First-principles data

Formula & Symmetry & Method & Volume [Å³ per atom] & observed \\
\hline
monoclinic TiNb₂Al₉ & C2/m & PBEsol & 15.6 & - \\
tetragonal Zr₂Ag & I4/mmm & PBE & 21.5 & volume 21.08 Å³/atom (diffraction) \\
orthorhombic Ta₃Ge₄Si₂ & C222 & PBEsol & 15.4 & - \\
tetragonal LaS (lanthanum monosulphide) & I4/mmm & PET-OMAD-S (machine-learned potential) & 24.7 & LaS (Fm-3m): volume 25.08 Å³/atom (diffraction) \\
rhombohedral Pb₃Sn₂S₄Se & R3m & PET-MAD-S 1.6 (machine-learned potential) & 26.5 & - \\
ZnTe (zinc telluride) & - & PBE & 29.5 & volume 28.22 Å³/atom (diffraction) \\
wurtzite lithium chloride & - & vdW-DF-cx & 21.4 & LiCl (Fm-3m): volume 17.00 Å³/atom (diffraction) \\
orthorhombic HfO₂ (hafnium(IV) oxide) & Pca2₁ & PET-MAD-S 1.6 (machine-learned potential) & 11.1 & HfO2 (P21/c): volume 11.53 Å³/atom (diffraction) \\
rhombohedral Sc₃InN₄ & R3̄m & PET-OMAD-S (machine-learned potential) & 11.5 & - \\
tetragonal Pb₂SeS & P4/mmm & PET-OMAD-S (machine-learned potential) & 27.1 & - \\
rhombohedral Zn₂Sc₃GaO₈ & R3̄m & PBE & 11.8 & - \\
orthorhombic La₂OSeS & Pmn2₁ & PBEsol & 23.3 & - \\
monoclinic AlIn₂Ga₃P₆ & Cm & PET-MAD-S 1.6 (machine-learned potential) & 22.0 & - \\
trigonal NaLiS₂ & P3m1 & PET-OMat-S (machine-learned potential) & 19.7 & - \\
half-Heusler VFeSb & - & SevenNet-0 (machine-learned potential) & 16.4 & - \\
Ca2NBr & R-3m & PBEsol & 19.8 & - \\
β-H₂CdO₂ & - & r2SCAN+D3(BJ) & 9.8 & H2CdO2 (Cm): volume 9.85 Å³/atom (diffraction) \\
rhombohedral BaYbPBr & R3m & PBE & 32.1 & - \\
sphalerite (zinc monosulfide) & - & MACE-MPA-0+D3(BJ) (machine-learned potential) & 19.5 & volume 20.51 Å³/atom (diffraction) \\
Ru5Rh2 & C2/m & r2SCAN & 13.6 & - \\
rock-salt indium(II) selenide & - & PBE & 25.8 & - \\
tetragonal Sc₂InN₃ & P4/mmm & MACE-MPA-0+D3(BJ) (machine-learned potential) & 11.7 & - \\
Sr2AgO4 & I4/mmm & MACE-MPA-0 (machine-learned potential) & 15.1 & - \\
monoclinic GaAlO₃ & Cm & PBEsol & 10.1 & - \\